Computed values

Li2GeSe3 [Imm2] by AM05 => volume 24.1 Å³/atom
ordered Cd0.5Zn0.5Te [Aem2] by PET-OMat-S (machine-learned potential) => volume 32.8 Å³/atom
Ti4CdAg [Pmmn] by GAM => volume 18.3 Å³/atom
InIrLi2 [I4/mmm] by DFT (PBEsol) => volume 15.0 Å³/atom; vs lab value: InIrLi2 (Fm-3m): volume 17.01 Å³/atom (diffraction)
Cu2IrAl3 [P4/mmm] by DFT (PBEsol) => volume 13.1 Å³/atom
Sr4Ag3Sn [Pmm2], +1% biaxial strain in the (001) plane by r2SCAN meta-GGA => volume 33.1 Å³/atom
Ba2Hf2ZrO8 [C2/m] by r2SCAN meta-GGA => volume 16.4 Å³/atom
C20H10N4S2 [P-1] by r2SCAN+rVV10 => volume 10.9 Å³/atom
Hf2N2Se [P-3m1] by optB86b-vdW => volume 14.9 Å³/atom
WCo2Al [Fm-3m] by SevenNet-l3i5 (machine-learned potential) => volume 12.8 Å³/atom
Ca2Sr2SiGe [P-4m2], external pressure of 4.5 GPa by r2SCAN meta-GGA => volume 30.5 Å³/atom
MgSc3Pt2 [P4/mmm] by SevenNet-0 (machine-learned potential) (remark: doubtful: it relaxed to a cell whose proportions differ from the given one's by over 8%) => volume 20.0 Å³/atom